Simulation summary

| Crystal | Space group | Case | Method | Remark | Volume [Å³/atom] | measured |
|---|---|---|---|---|---|---|
| ZrPd2O6 | P-31m | - | r2SCAN+rVV10 | - | 11.2 | - |
| PdPt5Ag2 | Immm | under uniaxial strain of -1.6% in the [001] direction | PET-OMat-S (machine-learned potential) | - | 15.9 | - |
| Cs3KCu3Ag | Pmm2 | - | HSEsol+SOC | doubtful: it relaxed to a cell whose proportions differ from the given one's by over 8% | 38.1 | - |
| Sc2MoSi5 | I4mm | - | PBEsol | - | 14.9 | - |
| MgSc2Ag | Fm-3m | - | OFR2 | - | 20.8 | - |
| La2HfZrGe2 | C2/m | - | r²SCAN | - | 25.3 | - |
| Mg2PbSiBi4 | I-4 | - | r²SCAN | - | 36.2 | - |
| ZrAs | P63mc | - | LDA | - | 25.2 | ZrAs (P63/mmc): volume = 20.16 Å³/atom (diffraction) |
| MgCdZnTe3 | P2 | - | AM05 | - | 28.5 | - |
| Mg2Y3Sc | P4/mmm | -1.5% uniaxial strain along [100] | PBEsol | - | 26.9 | - |
| NbW2 | Fd-3m | - | r²SCAN | - | 17.4 | - |
| tin dioxide | P4_2/nmc | - | vdW-DF-cx | - | 11.8 | SnO2 (P42/mnm): volume = 11.92 Å³/atom (diffraction) |
| ScTiN | P-6m2 | - | PET-OMat-S (machine-learned potential) | - | 14.1 | - |
| MoTi3C4 | I4/mmm | - | PBEsol | - | 9.9 | - |
| Ag3TaS3Se | R3m | - | LDA | - | 25.6 | - |
| B2NP | P-4m2 | - | TPSSh | - | 8.7 | - |
| CdSnSe2 | C2/m | - | rev-vdW-DF2 | - | 25.9 | - |
| Pb4Cd2Se5S | C2/m | - | r²SCAN | - | 26.9 | - |
| BeZn3STe3 | R3m | - | HSE06 | - | 24.9 | - |
| Li2LuO6Br | R-3 | under an applied pressure of 8 GPa | CHGNet 0.3.0+D3(BJ) (machine-learned potential) | - | 10.0 | - |
| HgZn4Se2Te3 | R3m | -2.4% uniaxial strain along [11-20] | Hartree-Fock | - | 30.1 | - |
| NaFeO6Cl | P312 | - | LDA+U | - | 10.3 | - |
| Rb2Zn2OSe2 | C2/m | - | r²SCAN | - | 24.0 | - |
| TiNiGe | Pnma | -0.75% biaxial strain parallel to (001) | AM05 | - | 13.4 | - |
| LiFeF4 | Cmmm | - | r2SCANh | - | 10.7 | - |
| CaAuCuSi2 | I-4m2 | - | PBEsol | - | 17.1 | - |
| AlPS4 | I-4 | - | r2SCAN+rVV10 | - | 22.0 | AlPS4 (P222): volume = 23.99 Å³/atom (diffraction) |
| Pb3HgSTe3 | R3m | - | PET-MAD-S 1.6 (machine-learned potential) | - | 31.3 | - |
| LuTaSe4 | P2/c | under uniaxial strain of -2% in the [010] direction | PET-OMat-S (machine-learned potential) | - | 24.6 | - |
| Cu2In | Cmcm | - | PBEsol | - | 14.7 | - |
| ZrSi2CGe2 | Imm2 | - | PBEsol | - | 18.4 | - |
| MgLu3O | Pm-3m | +2% biaxial strain parallel to (111) | PBEsol | - | 20.7 | - |